DFT results

Q: What does r²SCAN give for In2NAs in R3m, no. 160 (with the lattice vectors of In2NP) (remark: doubtful)?
A: The phonon-limited in-plane resistivity ρ_ab at 300 K is 76.57 uOhm cm, the phonon-limited resistivity along the c axis at 300 K is 154.3 uOhm cm, the total EPC strength λ is 0.292 and the electron mean free path (EMFP) at 300 K is 8.642 nm.

Q: What does r²SCAN-L give for MoAg2Cu in I4/mmm?
A: The ΔH_f is 0.68 eV atom⁻¹.

Q: What does HSE06+D3(BJ) give for Zr3S5Te in P3m1, no. 156 (+1.5% uniaxial strain parallel to [11-20])?
A: The volume is 22.6 Å^3/atom.

Q: What does LAK give for Sc2TaRu3Si3 in Amm2?
A: The density of states within about 0.2 eV of the Fermi energy is 0.408 states/eV per atom.

Task: estimate the PET-MAD-S 1.6 (machine-learned potential) result for RaTe3 in P-42_1m, no. 113 (remark: doubtful: it relaxed to a cell whose proportions differ from the given one's by over 8%).
Answer: volume 38.8 Å^3/atom

Task: estimate the r²SCAN result for Cd2Sn3O8 in C2/m, no. 12 (external pressure of 6 GPa).
Answer: length of lattice vector a 10.81 Å, b 6.254 Å, length of lattice vector c 5.298 Å, mass density 6.989 g/cc, nearest-neighbor distance averaged over all atoms 2.066 Å and shortest Cd nearest-neighbour distance 2.194 Å

Q: What does PET-MAD-S 1.6 (machine-learned potential) give for Y4SnN2S in P-6m2?
A: The single-crystal elastic constant C44 is 76.37 GPa, the isotropic Poisson ratio (VRH) is 0.223, the longitudinal sound speed in the polycrystalline material is 5.801 km/s, the transverse elastic wave velocity in the polycrystal is 3.465 km/s and the θ_D from the mean sound velocity is 425.7 K.

Task: estimate the r²SCAN+SOC result for Zr2MgIn in I4/mmm.
Answer: density of states within about 0.2 eV of the Fermi energy 0.860 states/eV per atom and Fermi-surface average of v_F 3.926 10⁵ m/s

Task: estimate the HSE06 result for Cd3Sc3Sb3SeS2 in Cm, no. 8.
Answer: volume 31.1 Å^3/atom

Task: estimate the GAM result for HgZn3STe3 in P3m1, no. 156 ((10-10) biaxial strain, ε = +0.8%).
Answer: E_strain 0.487 meV/atom and mean in-plane stress σ_∥ (positive = tensile) 0.426 GPa

Task: estimate the HSE06 result for Ag3AsSe4 in P-43m, no. 215 (-2.4% (111) biaxial strain, out-of-plane dimension fixed) (remark: doubtful).
Answer: calculated band gap E_g 0.35 eV

Task: estimate the sX-LDA result for TlBi in P4/mmm, no. 123.
Answer: density of states within about 0.4 eV of the Fermi energy 0.456 states/eV per atom

Q: What does HSE06 give for Ba2RuInO6 in Fm-3m (remark: not the ground state)?
A: The calculated band gap E_g is 2.41 eV.

Q: What does revTPSS give for Zr2PdNiCu2In2 in P-4m2?
A: The calculated band gap E_g is 0.00 eV.

Task: estimate the evGW@r²SCAN result for Sr3Ti2SnO9 in P-3m1, no. 164 (-1.2% uniaxial strain parallel to [11-20]).
Answer: calculated band gap E_g 5.40 eV

Q: What does TM give for Ag2FePbS4 in Fmm2, no. 42 (remark: doubtful: it includes the strain energy of another functional's geometry)?
A: The ΔH_f is -0.14 eV atom⁻¹.

Q: What does GGA-PBEsol give for Ca2PtPd in Fm-3m, no. 225 (remark: without LO-TO splitting)?
A: The top zone-centre optical mode is 227 cm^-1.

Task: estimate the HSE06 result for TaRuRhNi in Pmmm.
Answer: calculated band gap E_g 0.00 eV

Q: What does HSE06 give for BeCd3S4 in P-43m (+1% biaxial strain in the (001) plane)?
A: The calculated band gap E_g is 2.73 eV.

Task: estimate the optB88-vdW result for SrAg2Se2 in P-3m1.
Answer: bulk modulus 52 GPa

Q: What does HSE06 give for Y3Ag2Al in P4/mmm, no. 123?
A: The volume is 24.0 Å^3/atom.

Task: estimate the PBEsol on HSE06 bands+SOC result for rock-salt MgSe in Fm-3m.
Answer: orientation-averaged electron mobility at 300 K 139.4 cm²/Vs and one-third of the trace of the hole mobility tensor at 300 K 22.52 cm²/Vs

Task: estimate the r²SCAN+D3(BJ) result for B2Cl3I3 in Pm (remark: without LO-TO splitting).
Answer: top zone-centre optical mode 919 cm^-1

Q: What does LDA give for TiSiC2 in P-4m2, no. 115 (external pressure of 5 GPa)?
A: The calculated band gap E_g is 0.29 eV.

Q: What does HSE06 give for Sr3Ag2Zn2P4 in P-3m1?
A: The lowest ω_opt(Γ) (< 0 if imaginary) is 51.79 cm^-1.

Task: estimate the B1WC result for Rb2TiBr6 in I4/m, no. 87.
Answer: calculated lowest direct band-gap energy E_dir 2.634 eV

Q: What does HSE06+D3(BJ) give for Al4S4BrClI2 in P1, no. 1?
A: The ΔH_f is -1.29 eV atom⁻¹.

Q: What does r²SCAN+rVV10 give for YIn2SbTe6 in Pm, no. 6 (with the lattice vectors of BiIn2SbTe6)?
A: The lowest ω_opt(Γ) (< 0 if imaginary) is 20.00 cm^-1.

Task: estimate the r²SCANh result for Sr6Ca2N4Se in R3m, no. 160.
Answer: calculated lowest direct band-gap energy E_dir 0.900 eV

Q: What does r²SCAN+SOC give for YHfCu4 in P4/mmm?
A: The density of states within about 0.2 eV of the Fermi energy is 0.387 states/eV per atom.

Task: estimate the TPSS result for Zn2GeO4 in Cmmm.
Answer: volume 10.7 Å^3/atom
When Zn2GeO4 (R-3) is measured, the volume is 13.41 Å³/atom (diffraction).

Q: What does SOGGA11 give for IrNiCuAl in F-43m, no. 216?
A: The volume is 13.1 Å^3/atom.